Calculated properties

crystal  symmetry  system  theory  remark  computed smallest direct gap [eV]  experimental value
Zn$_2$SeTe  Pm  -1.5% (001) biaxial strain  r2SCAN meta-GGA  -  1.511  unstrained ZnSe0.5Te0.5 (alloy, F-43m): band gap 2.12 eV
HfGeTiO6  P3m1  -  DFT-LDA  -  1.563  -
Ga$_4$Te$_3$Se  P3m1  +2.25% (0001) biaxial strain  HSE06@PBE  doubtful: the gap is so narrow that the bands may be crossed or inverted  0.109  -
Ga2InAlS6  R3, no. 146  sheared by +5.4% between the [0001] and [1-100] axes  GLLB-SC  -  2.305  -
ScInGaN$_3$  P3m1  +2.25% axial strain in the [1-100] direction  GW (G0W0 from PBE)  -  1.210  -
BiScO3  Pm-3m  -  DFT (PBEsol)  -  0.941  -
LuPb2TaO6  R3  -  DFT (PBEsol)  -  1.738  -
SnGeC$_{14}$  P-4m2  -  DFT-LDA  -  2.119  -
Pb$_2$SSe  R-3m  +1.5% (0001) biaxial strain  HSE06 hybrid DFT  -  0.740  unstrained PbS0.5Se0.5 (alloy, Fm-3m): band gap 0.33 eV (300 K)
Na2BaMgP2O8  P-3  -2.25% biaxial strain in the (0001) plane  HSE06@PBE  -  7.224  -
CaZnO$_2$  P3m1  -  GW (G0W0 from PBE)  -  3.039  -
Na$_2$CaOF$_2$  P4/mmm  -  GW (G0W0 from PBE)  -  4.514  -
InGaAsSb  R3m  at the lattice parameters of InGaPSb  r2SCAN meta-GGA  -  0.488  -
HfZrS$_2$Se$_2$  -  ultrathin sheet, biaxial in-plane strain ε = +1%  HSE06@PBE  -  1.776  -
ScAlN$_2$  P3m1  pressure: 3 GPa  GW (G0W0 from PBE)  -  4.417  -
Sr4IBr7  Cm  on the lattice of Ca4IBr7  r2SCAN meta-GGA  -  4.751  -
hafnium germanate  I-4m2  -  DFT (PBE)  -  3.148  -
cadmium sulfide  P6$_3$mc  +1.5% axial strain in the [0001] direction  HSE06@PBE  -  2.026  unstrained CdS (zincblende, F-43m): band gap 2.53 eV (0 K, direct)
PbCaTi$_2$O$_6$  P4/mmm  pressure: 3 GPa  HSEsol  -  3.416  -
SnGe$_3$Si$_2$N$_8$  Pm  -  HSE06@PBE  -  3.602  -
PtPdSe$_4$  P2$_1$/c  -  HSEsol  -  1.284  -
LiPb$_2$O$_6$I  Fm-3m  -3% (111) biaxial strain  HSE06@PBE  -  4.085  -
PbSi4C7  P-6  -0.75% uniaxial strain along [1-100]  HSE06@PBE  -  0.722  -
lutetium phosphate  I4$_1$/amd  at the lattice parameters of LuVO$_4$  DFT (PBEsol)  -  5.193  unstrained LuPO4 (I41/amd): optical gap 8.6 eV (host exciton creation energy)
Hf$_2$N$_2$O  C2/c  -2% (001) biaxial strain  HSE06 hybrid DFT  -  3.285  -
CaPbSn2O6  Pmm2  -  HSE06 hybrid DFT  -  3.977  -
Bi$_2$Sb$_2$SeTe$_2$S$_3$  -  ultrathin sheet  PBE+D4  -  0.685  -
SnSiGe  Cm  -  r2SCAN+SOC  -  0.216  -
GeBi$_2$Te$_4$  -  ultrathin sheet  PW91  -  1.200  -
chromium(III) chloride  -  ultrathin sheet  LDA+U  -  2.705  -
2H-WSSe  P6$_3$mc  -  HSE06@PBE  -  2.269  WSSe (alloy, P63/mmc): optical gap 1.77 eV (1 layer, micro-photoluminescence peak)
RbLiO$_8$Br$_2$  R3m  -  HSE06@PBE  -  4.637  -